Calculated properties

LAK predicts that LiCd2GaTe4 (I-42m) (remark: doubtful: it includes the strain energy of another functional's geometry) has an energy of formation of -0.67 eV per atom.

PET-OMat-S (machine-learned potential) gives HfPt (Pmma) an energy of formation of -1.01 eV per atom. Experimentally, HfPt (Cmcm) has a formation enthalpy of -226 kJ/mol (experimental value quoted from Gachon et al.).

MACE-MPA-0 (machine-learned potential) gives CdGeLi2S3Te (Cm) an energy of formation of -0.75 eV per atom.

vdW-DF3-opt2 gives Ag5Pd5Sn2 (Pmm2) (Pmm2 order with 58% unlike pairs) (remark: doubtful: it includes the strain energy of another functional's geometry) an energy of formation of -0.21 eV per atom.

hybrid DFT (HSE06) gives NaSnTe2 (I4/mcm) (remark: doubtful: it includes the strain energy of another functional's geometry) an energy of formation of -0.49 eV per atom.

MACE-MPA-0 (machine-learned potential) gives Ga2PbPt2 (P6_3/mmc) an energy of formation of -0.48 eV per atom.

MACE-MPA-0 (machine-learned potential) gives Cu8NbTi (P4/m) an energy of formation of 0.03 eV per atom.

hybrid DFT (HSE06) gives A15 SnV3 an energy of formation of -0.15 eV per atom. Experimentally, it has a formation enthalpy of -66.9 kJ/mol (cubic, 298 K).

DFT (LDA) gives ordered Y3Sc0.5Al0.5N4 (P2/m) (remark: doubtful: it includes the strain energy of another functional's geometry) an energy of formation of -1.92 eV per atom.

DFT (PBEsol) predicts that CaGa6Ni2Pd2 (Amm2) has an energy of formation of -0.53 eV per atom.

r2SCAN-L gives HfNbZn6 (P4/mmm) (remark: doubtful: it includes the strain energy of another functional's geometry) an energy of formation of -0.18 eV per atom.

r2SCAN-L gives AsBaCu (I4_1md) (remark: doubtful: it includes the strain energy of another functional's geometry) an energy of formation of -0.84 eV per atom.